First-principles data

Task: estimate the r2SCAN+SOC result for rhombohedral Ti2Ru3Sb2 [No. 160].
Answer: volume per atom 16.8 Å^3/atom

Task: estimate the HSE06 result for orthorhombic In2S [No. 63].
Answer: volume per atom 25.0 Å^3/atom

Task: estimate the r2SCAN result for tetragonal Na2O [No. 136].
Answer: volume per atom 16.4 Å^3/atom
In the lab, Na2O (Fm-3m) shows a volume of 14.25 Å³/atom (diffraction).

Task: estimate the PBEsol result for tetragonal NiAu4Cu2 [No. 139].
Answer: volume per atom 15.4 Å^3/atom

Task: estimate the PET-MAD-S 1.6 (machine-learned potential) result for monoclinic Li2LaYTe4 [No. 10].
Answer: volume per atom 30.0 Å^3/atom

Task: estimate the HSE06 result for trigonal BaMnWO6 [No. 149].
Answer: volume per atom 14.4 Å^3/atom

Task: estimate the PET-MAD-S 1.6 (machine-learned potential) result for hexagonal KIF2 [No. 194] (+1.5% biaxial strain in the (10-10) plane).
Answer: volume per atom 26.6 Å^3/atom

Task: estimate the PBEsol result for Rb2InBiI6 [R3] (at 1 GPa).
Answer: volume per atom 43.1 Å^3/atom